Within DFT (r2SCAN), Ba2CeTa2N6 (I4/mmm, #139) is found to have a volume per atom of 15.9 A^3/atom. ZrV6P4 (P-6m2, #187) was studied in DFT (r2SCAN), where its ρ_calc equals 5.77 g cm⁻³, its decomposition energy (negative if stable) equals 48 meV atom⁻¹, its atomisation energy per atom equals 5.25 eV atom⁻¹ and its DOS at E_F equals 0.52 per eV per atom. Within DFT (r2SCAN), La2Co3 (Cmce, #64) is found to have a bulk modulus B of 64 GPa. TiSnSb (Fddd, #70) was studied in DFT-PBEsol, where its bulk modulus B equals 95 GPa. Within DFT (r2SCAN), Cu7Be (Fm-3m) is found to have a shear modulus μ of 55 GPa and an elastic modulus of 149 GPa. Measurements on MgSnN2 (alloy, Fm-3m) find a band gap of 2.3 eV. Within DFT (r2SCAN), magnesium tin nitride (I-42d, #122) is found to have a calculated direct gap E_g^dir of 1.51 eV. Within DFT (r2SCAN), Pr5Sn3 (11-22) (P63/mcm, #193) is found to have a workfunction of 3.21 eV. Within r²SCAN+D4, C13H9N5Cl2 (P-1, #2) is found to have a calculated band gap of 3.36 eV. Within r²SCAN+rVV10, titanium tritelluride (100) (P21/m, #11) is found to have an E_surf of 0.26 J/m². Within DFT (r2SCAN), Sc3MgC4 (Immm, #71) is found to have a ρ_calc of 3.55 g cm⁻³, a decomposition energy (negative if stable) of 30 meV atom⁻¹, an atomisation energy per atom of 5.99 eV atom⁻¹ and a DOS at E_F of 0.24 per eV per atom. Experiment gives In2Te3 (ZnS type, F-43m) a formation enthalpy of -199 kJ/mol, or -0.412 eV/atom (298 K). Within r²SCAN+rVV10, indium(III) telluride (Imm2, #44) is found to have an E_f of -0.41 eV atom⁻¹. SrCoSi3 (I4mm) was studied in DFT (r2SCAN), where its bulk modulus B equals 103 GPa.